{"formula": "Sc3InO6", "sg": "Pm", "xc": "DFT (PBEsol)", "remark": "doubtful", "direction-averaged hole mass m_h (harmonic mean) [mₑ]": 1.266}
{"formula": "Sn2CaBaO6", "sg": "P4/mmm", "xc": "r2SCAN meta-GGA", "conduction-band effective mass [mₑ]": 0.22}
{"formula": "Pb3Y5", "sg": "P6_3/mcm", "case": "+1% isotropic strain within the (10-10) plane", "xc": "PET-OMAD-S (machine-learned potential)", "average volume per atom [Å³ per atom]": 28.8}
{"formula": "Al2PAs", "sg": "R3m", "xc": "PET-OMAD-S+D3(BJ) (machine-learned potential)", "average volume per atom [Å³ per atom]": 21.1}
{"formula": "Cd4SSe2Te", "sg": "Pm", "case": "under uniaxial strain of +1.5% in the [010] direction", "xc": "DFT (PBE)", "conduction-band effective mass [mₑ]": 0.06}
{"formula": "WTi3Ge3Si5", "sg": "P2", "xc": "r2SCAN meta-GGA", "unit-cell parameter a [Å]": 4.810, "cell parameter along the b axis [Å]": 8.371, "lattice parameter c [Å]": 4.930, "crystallographic density D_x [g/cm^3]": 6.567, "average nearest-neighbor distance ⟨d_NN⟩ [Å]": 2.549, "β (conventional cell) [degrees]": 119.1}
{"formula": "platinum diselenide (PtSe2)", "case": "2D slab, under an in-plane biaxial strain of -2%", "xc": "DFT (PBE)", "E_strain [meV atom⁻¹]": 9.590, "average in-plane stress (tensile positive) [N/m]": -1.928}
{"formula": "cadmium hafnate (CdHfO3)", "sg": "C2/m", "xc": "DFT (PBEsol)", "calculated band gap E_g [eV]": 2.50}
{"formula": "CdGaInO4", "sg": "R3m", "case": "sheared by +2.25% between the [1-100] and [11-20] axes", "xc": "DFT (PBE)", "average nearest-neighbor distance ⟨d_NN⟩ [Å]": 2.064, "d_min(O–first shell) [Å]": 1.949, "distance from O to its farthest first-shell neighbor [Å]": 2.279}
{"formula": "Nb3CrS6", "sg": "P6_322", "xc": "DFT (PBEsol)", "remark": "doubtful", "net magnetic moment μ [Bohr magnetons per atom]": 0.30, "lab value": "saturation moment per atom 0.27 μB (magnetometry)"}
{"formula": "Al2NAs", "sg": "Pmn2_1", "case": "uniaxial strain ∥ [100]: +2%, transverse dimensions constant", "xc": "PET-MAD-S 1.6 (machine-learned potential)", "E_strain [meV atom⁻¹]": 3.581, "applied uniaxial stress (σ > 0 for tension) [GPa]": 3.617}
{"formula": "orthorhombic perovskite magnesium metagermanate", "case": "+1% isotropic strain within the (001) plane", "xc": "DFT-LDA", "remark": "doubtful", "direction-averaged hole mass m_h (harmonic mean) [mₑ]": 1.639}
{"formula": "antiperovskite Mn3GaC", "sg": "Pm-3m", "xc": "DFT (PBEsol)", "net magnetic moment μ [Bohr magnetons per atom]": 0.78, "lab value": "saturation moment per atom 0.852 μB (cubic perovskite, ferromagnetic cubic phase)"}
{"formula": "cadmium indium selenide (CdIn2Se4)", "sg": "Aem2", "case": "lattice parameters set to ZnIn2Se4 values", "xc": "DFT (PBE)", "remark": "doubtful", "direction-averaged hole mass m_h (harmonic mean) [mₑ]": 0.565}
{"formula": "In6SbAs5", "sg": "P3m1", "case": "-3% uniaxial strain along [0001]", "xc": "r2SCAN meta-GGA", "E_strain [meV atom⁻¹]": 7.614, "applied uniaxial stress (σ > 0 for tension) [GPa]": -2.706}
{"formula": "HgMg2Se3", "sg": "P-3m1", "case": "on the lattice of PbMg2Se3", "xc": "PET-OMat-S (machine-learned potential)", "softest optical mode frequency at q = 0 (negative if unstable) [1/cm]": -75.22}